Simulation summary

Compound; Space group; Case; observed; Functional; Remark; Result
GaSc2N3; Cmc2_1; -; -; DFT (PBEsol); -; cell volume per atom 12.4 Å³/atom
CuO; P4_2/mmc; neutral O vacancy defect (VO), 32-atom supercell; -; DFT (PBEsol); -; electronic density of states near the Fermi level (within about 0.4 eV) 0.570 states/eV per atom
SnTiSe4; C2/m; -; -; DFT (PBEsol); -; electronic density of states near the Fermi level (within about 0.2 eV) 0.350 states/eV per atom
ordered VCl1.5Br1.5; -; isolated sheet; -; r2SCAN meta-GGA; doubtful: the cells may differ in a second way, such as a distortion that only some of them made, so their differences needn't come from the stated change; electron work function 6.24 eV
Pt5TlSi; P4/mmm; neutral Pt interstitial, under +2.25% of biaxial strain in the (001) plane (on the ordered crystal's own axes), 28-atom cell, from the pure elements; -; DFT (PBE); doubtful: it includes the strain energy of another functional's geometry; E_f 1.73 eV
CoFeB; Fmmm; neutral B vacancy defect (VB), 36-atom simulation cell, with respect to the elemental phases; -; DFT (PBEsol); -; E_f 1.57 eV
Cu; Fm-3m; neutral H interstitial, 27-atom cell, from the pure elements; -; DFT (PBEsol); -; E_f 0.32 eV
spinel Cr2CdSe4; -; -; Debye temperature 360 K (spinel, 90 K); DFT (PBEsol); -; "Poisson's ratio (Hill) 0.347; v_L (polycrystal) 4.355 km/s; aggregate shear-wave velocity V_S 2.106 km/s; Debye characteristic temperature from elastic data 252.5 K"
ZnGeCl6; -; neutral Ge-on-Zn antisite defect (GeZn) in a sheet, 32-atom supercell; -; DFT (PBE); -; conduction band minimum below the vacuum level 5.18 eV
CuAl2(001) surface; Immm; t_film = 8.3 Å; bulk CuAl2 (CuAl2 type, I4/mcm): band gap 0 eV (a metal, no gap); DFT (PBEsol); -; computed energy band gap 0.00 eV
ZrTiSi4; Amm2; (010) surface, 7.2 Å film; -; rVV10; -; electronic density of states near the Fermi level (within about 0.2 eV) 0.676 states/eV per atom
ordered In0.75Al0.25N; P3m1; neutral In vacancy defect (VIn) (site 1 of 3), 32-atom supercell; -; DFT-LDA; doubtful: the moment doesn't fit the electron count, so bands are partly filled on this k-mesh; "net spin magnetisation per cell 2.775 μ_B; largest atomic spin magnetic moment 0.657 μ_B"
ordered In0.5AlGa0.5O3; Cm; -; -; DFT (PBE); -; conduction-band effective mass 0.31 m₀
orthorhombic MgSiN2(010) surface; -; t_film = 13.0 Å; bulk MgSiN2 (Pna21): band gap 5.6 eV (X-ray emission and absorption); HSE06 hybrid DFT; -; computed energy band gap 4.21 eV
GaAlIn4As6(010) surface; Cm; t_film = 12.6 Å; -; DFT (PBEsol); -; conduction band minimum below the vacuum level 4.16 eV
AlGa2SbAs2(11-20) surface; P3m1; t_film = 4.1 Å; -; DFT (PBEsol); -; computed energy band gap 1.46 eV
ordered Zn0.5Hg0.5Se0.5Te0.5(11-20) surface; R3m; t_film = 8.6 Å; -; DFT (PBEsol); -; ionization potential (IP) 5.27 eV
rock salt ScS(110) surface; -; t_film = 14.6 Å; -; r2SCAN meta-GGA; -; electron work function 2.96 eV
CsRbAu2Se2; Amm2; (010) surface, 14.3 Å film; -; HSE06@PBE; -; conduction band minimum below the vacuum level 2.25 eV
Te2Se; P1; -; -; DFT (PBE); -; "unit-cell edge length a 4.468 angstrom; lattice parameter b 4.471 angstrom; c-axis length 5.645 angstrom"
ordered W0.75Mo0.25STe; Pm; substitutional As on the S site (AsS) (site 2 of 4), substituted fraction x = 1/8; -; r2SCAN+D3(BJ); -; substitution energy E_sub 1.51 eV
rock salt ScN(110) surface; -; t_film = 9.5 Å; -; AM05; -; conduction band minimum below the vacuum level 2.58 eV
orthorhombic RuB2; -; substitutional Mn on the Ru site (MnRu), substituted fraction x = 1/8; -; DFT (PBEsol); -; electronic density of states near the Fermi level (within about 0.4 eV) 0.229 states/eV per atom
ordered MoSSe0.5Te0.5; -; substitutional Fe on the Mo site (FeMo) (next to 3 S, 2 Se and 1 Te) in a sheet, Fe doping level: 25%; -; HSE06 hybrid DFT; -; "net spin magnetisation per cell 2 μ_B; largest atomic spin magnetic moment 3.041 μ_B"
zinc blende GaN; F-43m; -; "C11 285 GPa (4.7 K, picosecond acoustics); GaN (F-43m): Young's modulus 293 GPa (film, Berkovich nanoindentation), C12 149 GPa (film, 515 nm, 295 K, surface Brillouin scattering), C44 157.7 GPa (film, 515 nm, 295 K, surface Brillouin scattering); GaN (P63mc): shear modulus 118 GPa, Poisson's ratio 0.18 (single crystal, 298 K)"; optB88-vdW; -; "polycrystalline shear modulus in the Voigt-Reuss-Hill approximation 96.46 GPa; polycrystalline Young's modulus (Hill) 241.3 GPa; C11 236.6 GPa; C12 123.9 GPa; C44 138.3 GPa; Poisson's ratio (Hill) 0.251"
ordered In0.75Ga0.25Se; Pm; isolated sheet, layer number N = 1; -; PBE+D3(BJ); -; conduction-band effective mass 0.18 m₀
alpha-Fe; -; -; saturation moment per atom 2.22 μB (magnetization); DFT (PBEsol); -; net magnetization 2.18 μB/atom
CdO; Fm-3m; (001) surface, 14.1 Å film; CdO (Fm-3m): mean surface energy 0.5 J/m² (rough surface enthalpy from heat of dissolution of powder, heat of solution calorimetry); r2SCAN meta-GGA; -; γ_surf 0.77 J m⁻²
Fe2CaAs2; Fmmm; -; -; DFT-LDA; doubtful; electronic density of states near the Fermi level (within about 0.4 eV) 0.712 states/eV per atom
MnP-type PtSi(100) surface; -; t_film = 11.2 Å; -; MACE-MPA-0 (machine-learned potential); -; γ_surf 1.46 J m⁻²
ilmenite-type NbNaO3(10-11) surface; R-3; t_film = 8.9 Å; -; DFT (PBEsol); -; "average nearest-neighbor distance 1.955 angstrom; extent of the slab's atomic coordinates along the surface normal 8.409 angstrom; min. internuclear distance 1.769 angstrom"
KNaPt4Se3S3; Cm; -; -; MACE-MPA-0 (machine-learned potential); -; "polycrystalline shear modulus in the Voigt-Reuss-Hill approximation 9.87 GPa; polycrystalline Young's modulus (Hill) 25.74 GPa; highest Γ-point phonon frequency of the simulation cell 317.4 1/cm; E_mix (ref. K2Pt4Se3S3 and Na2Pt4Se3S3, both Cm) 7.464 meV per atom"